Calculated properties

Formula & Space group & Case & experimental value & Theory & Remark & Result \\
\hline
Ga2AlN3 & #156 & - & Ga2AlN3 (alloy, P63mc): band gap = 4.09 eV (film, photoluminescence peak) & LDA & - & calculated minimum direct band gap 2.466 eV \\
Ag & #225 & - & - & SCC-DFTB (tight binding) & - & density of states within about 0.2 eV of the Fermi energy 0.338 states/eV per atom; mean Fermi speed 11.65 10⁵ m/s \\
WP & #187 & - & - & revTPSS & - & density of states within about 0.2 eV of the Fermi energy 0.374 states/eV per atom; mean Fermi speed 6.958 10⁵ m/s \\
AlB2-type TiB2 & #191 & - & - & GGA-PBEsol & without LO-TO splitting & highest optical phonon frequency at Γ 902 1/cm \\
rock salt ZnO & #225 & - & ZnO (P63mc): highest zone-centre phonon = 551.7 cm⁻¹ (single crystal, 10 K, inelastic neutron scattering) & GGA-PBE & without LO-TO splitting & highest optical phonon frequency at Γ 211 1/cm \\
Li4IBr3 & #221 & - & - & PET-OMAD-S (machine-learned potential) & - & bulk modulus B 28 GPa \\
RhTe & P63/mmc & - & - & GGA-PBEsol & - & phonon resistivity ρ_ph perpendicular to c at room temperature 23.22 μΩ-cm; 300 K lattice-scattering resistivity along c 20.64 μΩ-cm; electron-phonon coupling strength λ 0.620; electron MFP at room temperature 4.783 nm \\
TiSb2 & I4/mcm & +1.5% biaxial strain in the (001) plane & - & PET-OMat-S (machine-learned potential) & - & elastic strain energy 4.454 meV/atom; half-trace of the in-plane stress tensor (compression negative) 2.103 GPa \\
HfMoN2 & #187 & - & - & SevenNet-l3i5 (machine-learned potential) & - & mean atomic volume 11 Å^3/atom \\
hcp Y & #194 & - & - & AM05 & without LO-TO splitting & highest optical phonon frequency at Γ 155 1/cm \\
orthorhombic FeS2 & - & ε_[001] = +3%, uniaxial & - & GGA-PBEsol & - & maximum first-shell bond length around iron 2.235 Å; average transverse strain -0.654 % \\
Nb2TaC3 & #164 & in the Hf2TaC3 lattice & - & r²SCAN & - & density of states within about 0.2 eV of the Fermi energy 0.336 states/eV per atom; directionally averaged bare plasma frequency 6.662 eV; ab-plane unscreened plasma frequency 6.730 eV; intraband plasma energy for polarisation parallel to the c axis 6.523 eV; bulk resistivity × MFP, directional mean 8.630 10⁻¹⁶ Ω m²; in-plane ρλ product 8.448 10⁻¹⁶ Ω m² \\
Ta2VMoC2 & #156 & - & - & MACE-MPA-0 (machine-learned potential) & - & bulk modulus B 283 GPa \\
TaNbC2 & #166 & - & - & LDA & - & mean atomic volume 11 Å^3/atom \\
GaAlSb2 & P-4m2 & - & - & GGA-PBE & - & average electron effective mass 0.03 m0 \\
2H-AlN & - & +1% equibiaxial strain in (0001) & - & WC & - & hole eff. mass (directional harmonic avg.) 0.648 m0 \\
zinc blende BP & - & at 2 GPa & BP (F-43m) at ambient pressure: volume = 11.68 Å³/atom (diffraction) & GGA-PBEsol & - & mean atomic volume 11 Å^3/atom \\
hcp Re & - & -1.5% equibiaxial strain in (10-10) & unstrained Re (P63/mmc): volume = 14.71 Å³/atom (diffraction) & GGA-PBEsol & - & mean atomic volume 14 Å^3/atom \\
hexagonal CdTe & - & - & CdTe (F-43m): highest zone-centre phonon = 141 cm⁻¹ (Raman scattering) & GGA-PBEsol & without LO-TO splitting & highest optical phonon frequency at Γ 145 1/cm \\
half-Heusler YNiBi & - & - & - & GGA-PBEsol & - & bulk modulus B 91 GPa \\
rock-salt LaS & Fm-3m & - & a = 5.854 Å (cubic), density = 5.75 g/cm³ (293 K) & GGA-PBEsol & - & a-axis length 5.805 Å; mass density 5.805 g/cm3; nearest-neighbor distance averaged over all atoms 2.903 Å \\
Nb2AlC MAX phase & #194 & -4.5% biaxial (10-10) strain at constant perpendicular cell length & - & LDA & - & density of states within about 0.2 eV of the Fermi energy 0.362 states/eV per atom \\
HfSiC2 & #156 & in the TiSiC2 lattice & - & B3LYP & - & calculated minimum direct band gap 2.460 eV \\
HfAl3 & #221 & in the HfIr3 lattice & unstrained HfAl3 (I4/mmm): band gap = 0 eV (metallic, no gap) & LDA & - & calculated electronic band gap 0.0 eV \\
ZrPd2Si2 & #139 & - & - & LDA (VWN) & - & calculated electronic band gap 0.0 eV \\
ScYN2 & P4/nmm & on the lattice of ScInN2 & - & AM05 & - & density of states within about 0.2 eV of the Fermi energy 0.031 states/eV per atom \\
xenotime YPO4 & - & - & volume = 11.90 Å³/atom (diffraction) & GGA-PBEsol & - & mean atomic volume 12 Å^3/atom \\
3C-GeC & - & - & - & GGA-PBEsol & - & VRH shear modulus G 152.7 GPa; aggregate Young's modulus Y (VRH) 359.6 GPa; highest Γ-point phonon frequency of the simulation cell 747.0 1/cm; ΔH_mix from the Fd-3m end members Ge and C 359.3 meV/atom; Hill-averaged Poisson ratio 0.178; polycrystalline longitudinal elastic wave velocity v_l 8.115 km s⁻¹ \\
L12 Ni3Ge & - & at 12 GPa & - & GGA-PBEsol & doubtful & electron-phonon coupling strength λ 0.094; electron MFP at room temperature 12.70 nm \\
Nb3ZrN4 & #187 & - & - & GGA-PBEsol & - & ρ(300 K) 23 μΩ-cm \\
Zr2Ag & #139 & +0.75% equibiaxial strain in (001) & - & GGA-PBEsol & - & (001) out-of-plane strain -1.111 % \\
ScInN2 & #166 & shear strain of +1.8% between the [0001] and [1-100] directions & - & GGA-PBEsol & - & average electron effective mass 0.70 m0 \\